Calculated properties

CdPbSSe (R3m)
functional: revPBE
remark: doubtful: it includes the strain energy of another functional's geometry
heat of formation: -0.54 eV atom⁻¹

NiAs-type PtSb
functional: PET-OMat-S (machine-learned potential)
heat of formation: -0.42 eV atom⁻¹
experiment: formation enthalpy = -105 kJ/mol (298.15 K, direct synthesis calorimetry)